DFT results

PBE gives BiAu$_{2}$SbSe$_{4}$ (Cc, #9) a calculated band gap of 0.80 eV.

PBEsol predicts that Ba2ZnTeO6 (Fm-3m) has a volume per atom of 13.5 Å^3/atom.

In the lab, unstrained InN (wurtzite, P63mc) shows a band gap of 0.7 eV (298 K, approximate). PW91 gives wurtzite InN (P6$_{3}$mc, #186) (-1% (11-20) biaxial strain) a calculated band gap of 0.00 eV.

PBEsol predicts that GaMo$_{2}$C MAX phase (-0.8% axial strain in the [1-100] direction) has an average strain perpendicular to the loading direction of 0.225 %.

PET-MAD-S 1.6 (machine-learned potential) gives Nb$_{2}$Ti$_{2}$ZrN$_{5}$ (R3m, #160) a frequency of the lowest Γ-point optical mode (negative values denote imaginary frequencies) of 104.0 1/cm.

LDA gives ordered WS$_{0.75}$Se$_{1.25}$ (P3m1, #156) (P3m1-type order, 25% pairs of dissimilar atoms) (remark: doubtful: it includes the strain energy of another functional's geometry) an energy per atom referenced to the P3m1-ordered phase with 30% unlike pairs of 3.339 meV atom⁻¹.

PET-OMat-S (machine-learned potential) predicts that Al$_{2}$NiTi (Pmc2$_{1}$, #26) (remark: without LO-TO splitting) has a highest Γ-point phonon frequency of 402 1/cm.

PBEsol predicts that In$_{3}$PAs$_{2}$ (I-4m2, #119) (+3% (001) biaxial strain) has a frequency of the lowest Γ-point optical mode (negative values denote imaginary frequencies) of 50.48 1/cm.

rev-vdW-DF2 gives Sn$_{2}$VSe$_{6}$ (P-3m1, #164) a magnetic moment of 0.13 μB/atom.

PET-OMAD-S (machine-learned potential) gives ordered SnS$_{1.5}$Te$_{0.5}$ (R-3m, #166) (+1% axial strain in the [11-20] direction) a strain-induced change in total energy of 0.407 meV atom⁻¹ and an applied uniaxial stress (σ > 0 for tension) of 0.505 GPa.

As measured, unstrained SnNiTi (F-43m) has a volume of 17.44 Å³/atom (diffraction). PBE gives half-Heusler SnNiTi (+2.25% (001) biaxial strain) a volume per atom of 18.1 Å^3/atom.

PBEsol+D3(BJ) predicts that PbGeAs$_{2}$ (R3m, #160) (lattice fixed to that of PbSiAs$_{2}$) has a DOS near E$_{F}$ (about ±0.2 eV) of 0.421 states/eV per atom and an average Fermi velocity of 6.832 10⁵ m/s.

PBE predicts that InYN$_{2}$ (P4/mmm, #123) (-2% axial strain in the [110] direction) has an average strain perpendicular to the loading direction of 0.545 %.

HSE06@PBE predicts that PbSrBr$_{4}$ (P4/nmm, #129) has a calculated band gap of 3.53 eV.

As measured, Co2FeGe (Fm-3m) has a saturation moment per atom of 1.42 μB (polycrystal, saturation magnetisation at 5 K). r2SCAN gives Heusler Co$_{2}$FeGe a magnetic moment of 1.50 μB/atom.

PBE gives SiGe$_{11}$ (P3m1, #156) (+1.5% axial strain in the [11-20] direction) an average strain perpendicular to the loading direction of -0.246 %.

PBE gives VTi$_{3}$B$_{4}$ (Pm, #6) (+1% (001) biaxial strain) a maximum first-shell bond length around vanadium of 2.302 angstrom and a relative change in the (001) interplanar spacing of -0.473 %.

PBE predicts that Li$_{3}$GeC$_{2}$ (Imm2, #44) has a density ρ of 2.111 g cm⁻³, a nearest-neighbor distance averaged over all atoms of 1.882 angstrom, a lattice parameter along the a axis of 4.010 angstrom, a cell parameter along the b axis of 5.639 angstrom, a c lattice constant of 16.35 angstrom and an average distance from the Ge site to the atoms in its nearest-neighbour shell of 1.763 angstrom.

When unstrained SnCdO3 (perovskite type, Pnma) is measured, the density is 7.615 g/cm³ (X-ray cell volume). PBEsol gives SnCdO$_{3}$ (C2/m, #12) (-2.4% (001) biaxial strain) a lattice parameter along the a axis of 13.61 angstrom, a cell parameter along the b axis of 3.211 angstrom, a c lattice constant of 6.500 angstrom, a density ρ of 6.732 g cm⁻³, a nearest-neighbor distance averaged over all atoms of 2.050 angstrom and a distance from oxygen to the closest atom in its first coordination shell of 1.959 angstrom.

r2SCAN predicts that Sc2YInO6 (R3) (+1.5% biaxial strain in the (0001) plane) has a lattice parameter along the a axis of 5.580 angstrom, a c lattice constant of 14.28 angstrom, a density ρ of 5.039 g cm⁻³, a nearest-neighbor distance averaged over all atoms of 2.112 angstrom, a distance from scandium to the closest atom in its first coordination shell of 2.079 angstrom and a maximum first-shell bond length around scandium of 2.223 angstrom.

PBEsol gives Y$_{2}$La$_{4}$O$_{9}$ (R3, #146) a stiffness matrix element C13 of 87.25 GPa, a stiffness matrix element C33 of 142.7 GPa, a stiffness matrix element C44 of 65.54 GPa, an isotropic Poisson ratio (VRH) of 0.360, a speed of sound (longitudinal, polycrystalline) of 5.299 km/s and a polycrystalline shear wave velocity of 2.479 km/s.

r2SCAN gives VW2CN2 (P3m1) (at 2 GPa) a volume per atom of 11.6 Å^3/atom.

r2SCAN predicts that TiWSi$_{2}$ (R-3m, #166) (remark: doubtful: it includes the strain energy of another functional's geometry) has an enthalpy of formation of 0.02 eV per atom.

GFN1-xTB (tight binding) predicts that an ultrathin sheet of MoS$_{2}$ (uniaxial strain of +1.6% in the sheet plane, transverse to the shortest primitive vector) has a calculated band gap of 1.14 eV.

RPBE predicts that NbTiO$_{4}$ (Cmmm, #65) has a DOS near E$_{F}$ (about ±0.2 eV) of 0.615 states/eV per atom.

PET-OMat-S (machine-learned potential) gives GaAlAsSb (R3m) (-2% biaxial strain in the (0001) plane) a frequency of the lowest Γ-point optical mode (negative values denote imaginary frequencies) of 50.91 1/cm.

MACE-MPA-0+D3(BJ) (machine-learned potential) gives CaSnO3 (P4mm) an energy difference ΔE with respect to the Pm-3m phase of -30.00 meV atom⁻¹.

PET-MAD-S 1.6 (machine-learned potential) gives Ru$_{2}$NbTi (Fm-3m, #225) a modulus of rigidity (Hill average) of 88.50 GPa, an isotropic Young's modulus in the Voigt–Reuss–Hill (VRH) scheme of 226.1 GPa, a stiffness matrix element C11 of 312.2 GPa, a stiffness matrix element C12 of 97.74 GPa, a stiffness matrix element C44 of 77.82 GPa and an isotropic Poisson ratio (VRH) of 0.277.

PBE+D3(BJ) predicts that W2Re2S3Se5 (P3m1) has a density ρ of 9.174 g cm⁻³, a nearest-neighbor distance averaged over all atoms of 2.477 angstrom, a lattice parameter along the a axis of 3.200 angstrom, a c lattice constant of 25.13 angstrom and a mean Re-site bond distance (CN = 6) of 2.501 angstrom.

rev-vdW-DF2 gives HfPdSe4 (P2/m) (+1.5% biaxial strain in the (100) plane) a lattice parameter along the a axis of 5.778 angstrom, a cell parameter along the b axis of 3.809 angstrom, a c lattice constant of 6.260 angstrom, a density ρ of 7.243 g cm⁻³, a nearest-neighbor distance averaged over all atoms of 2.595 angstrom and a distance from palladium to the closest atom in its first coordination shell of 2.558 angstrom.

r2SCAN gives VCdTlF$_{7}$ (Cmcm, #63) a maximum site-projected spin moment of 1.000 μ_B.

r2SCAN gives Sn$_{6}$Cu$_{5}$Au (P-3m1, #164) (+0.75% axial strain in the [0001] direction) a volume per atom of 19.4 Å^3/atom.